Ba<sub>3</sub>Sr<sub>2</sub>Ti<sub>5</sub>O<sub>15</sub> [C2/m] (r2SCAN-optimized structure) was studied in r2SCAN with independent particles and HSE06's gap, at 589 nm, where its refractive index equals 2.37 and its birefringence equals 0.00226. When Ba0.6Sr0.4TiO3 (alloy, Pm-3m) is measured, the refractive index is 2.25 (film, at 800 nm, Mn-doped).
Within r2SCAN with independent particles and HSE06's gap, at 589 nm, PrScO<sub>3</sub> [Pnma] (r2SCAN-optimized structure) is found to have a refractive index of 2.08 and a birefringence of 0.0488. Experimentally, PrScO3 (Pnma) has a refractive index of 2.2 (film, ellipsometry at 400 nm).
Within B3LYP, Ba<sub>2</sub>TbNbO<sub>6</sub> [I4/m] (remark: of the electrons alone, at long wavelengths) is found to have a refractive index of 2.05 and a birefringence of 0.0116.
alpha-SnS [Pnma] was studied in revPBE (remark: of the electrons alone, at long wavelengths), where its refractive index equals 3.28 and its birefringence equals 0.164. Experiment gives SnS (Pnma) a refractive index of 3.6 (single crystal, doped, infrared reflectivity).
fergusonite LaNbO<sub>4</sub> was studied in DFT (LDA) (remark: of the electrons alone, at long wavelengths), where its refractive index equals 2.24 and its birefringence equals 0.126. When LaNbO4 (C2/c) is measured, the refractive index is 2.077 (fergusonite, single crystal, least principal value).
antifluorite Mg2Ge [Fm-3m] (on the r2SCAN+rVV10 structure) was studied in DFT (r2SCAN) (remark: of the electrons alone, at long wavelengths), where its refractive index equals 3.60 and its birefringence equals 0.000. Experimentally, it has a refractive index of 3.9 (at 550 nm, approximate value).
Sr(NO<sub>3</sub>)<sub>2</sub> [Pa-3] (r2SCAN-optimized structure) was studied in hybrid DFT (HSE06) (remark: on the structure from r²SCAN, of the electrons alone, at long wavelengths), where its refractive index equals 1.55 and its birefringence equals 0.000. Experiment gives it a refractive index of 1.586 (single crystal, at 589 nm).
Within r2SCAN with independent particles and HSE06's gap, at 589 nm, C [Fd-3m] (r2SCAN-optimized structure) is found to have a refractive index of 2.33 and a birefringence of 0.000. In experiments on C (Fd-3m), the refractive index is 2.42 (diamond, visible light). In experiments on C (graphite, P63/mmc), the size of the birefringence is 0.5 (single crystal).
Within DFT (r2SCAN), BaNd<sub>2</sub>ZnO<sub>5</sub> [I4/mcm] (geometry: r2SCAN-rVV10) (remark: of the electrons alone, at long wavelengths) is found to have a refractive index of 2.11 and a birefringence of 0.0220.
Within hybrid DFT (HSE06), Cr<sub>2</sub>O<sub>3</sub> [R-3c] (crystal structure from r2SCAN with D4 dispersion) (remark: on the structure from r²SCAN+D4, of the electrons alone, at long wavelengths) is found to have a refractive index of 2.30 and a birefringence of 0.0443. Experiment gives Cr2O3 (R-3c) a refractive index of 2.551 (at 589 nm, 298 K).
Within hybrid DFT (HSE06), rocksalt LiH (r2SCAN-optimized structure) (remark: on the structure from r²SCAN, of the electrons alone, at long wavelengths) is found to have a refractive index of 1.99 and a birefringence of 0.000. When it is measured, the refractive index is 1.9847 (at 589.2 nm, 298 K, prism refraction).
tarapacaite (K<sub>2</sub>CrO<sub>4</sub>) was studied in revPBE+D3 (remark: of the electrons alone, at long wavelengths), where its refractive index equals 1.64 and its birefringence equals 0.0164. Experimentally, it has a refractive index of 1.722 (tarapacaite, α, orthorhombic, single crystal, at 589 nm).
Within r2SCAN+rVV10 with independent particles and r2SCAN+rVV10's gap, orthorhombic Sb<sub>2</sub>Se<sub>3</sub> (geometry: r2SCAN-rVV10) (remark: at long wavelengths) is found to have a refractive index of 4.08 and a birefringence of 0.753. In the lab, it shows a refractive index of 5.132 (at 633 nm, crystalline state, ellipsometry).
Within HSE06+D3, Eu2W3O12 [C2/c] (remark: D3 may have made this false; of the electrons alone, at long wavelengths) is found to have a refractive index of 1.95 and a birefringence of 0.0432.
Within DFT-PBEsol, double perovskite Ba<sub>2</sub>ZnWO<sub>6</sub> (remark: of the electrons alone, at long wavelengths) is found to have a refractive index of 2.24 and a birefringence of 0.000.
tetragonal KN<sub>3</sub> [I4/mcm] (geometry: r2SCAN-rVV10) was studied in DFT (r2SCAN) (remark: of the electrons alone, at long wavelengths), where its refractive index equals 1.59 and its birefringence equals 0.227. Experiment gives it a size of the birefringence of 0.14 (at 589 nm, approximate value).
BaTi<sub>5</sub>O<sub>11</sub> [P2<sub>1</sub>/c] was studied in PBE0 (remark: of the electrons alone, at long wavelengths), where its refractive index equals 2.21 and its birefringence equals 0.0613.
Within BLYP, PbO [P4/nmm] (remark: it relaxed far from the starting structure; of the electrons alone, at long wavelengths) is found to have a refractive index of 1.62 and a birefringence of 0.443. Experiment gives PbO (P4/nmm) a refractive index of 2.61 (litharge) and a size of the birefringence of 0.13 (litharge, at 671 nm, ordinary minus extraordinary index, Li light).
Within PBE0, wolframite NiWO<sub>4</sub> (remark: of the electrons alone, at long wavelengths) is found to have a refractive index of 2.20 and a birefringence of 0.122.
Within DFT-PBEsol, BaGa<sub>2</sub>Ge<sub>2</sub>O<sub>8</sub> [P2<sub>1</sub>/c] (remark: of the electrons alone, at long wavelengths) is found to have a refractive index of 1.76 and a birefringence of 0.0269.
Be<sub>3</sub>Al<sub>2</sub>Si<sub>6</sub>O<sub>18</sub> beryl was studied in r2SCANh (remark: of the electrons alone, at long wavelengths), where its refractive index equals 1.54 and its birefringence equals 0.00159. In experiments on it, the refractive index is 1.598 (beryl, at 589 nm, single listed index) and the size of the birefringence is 0.006 (beryl, at 589 nm, uniaxial negative).
Within PBE+D3, LiI [Fm-3m] (remark: of the electrons alone, at long wavelengths) is found to have a refractive index of 2.09 and a birefringence of 0.000. In experiments on LiI (Fm-3m), the refractive index is 1.96 (298 K, Eu-activated).
Within DFT (LDA), rhombohedral perovskite PrAlO<sub>3</sub> (remark: of the electrons alone, at long wavelengths) is found to have a refractive index of 2.16 and a birefringence of 0.0223.
Dy<sub>3</sub>Ga<sub>5</sub>O<sub>12</sub> garnet was studied in PBE0 (remark: of the electrons alone, at long wavelengths), where its refractive index equals 1.91 and its birefringence equals 0.000.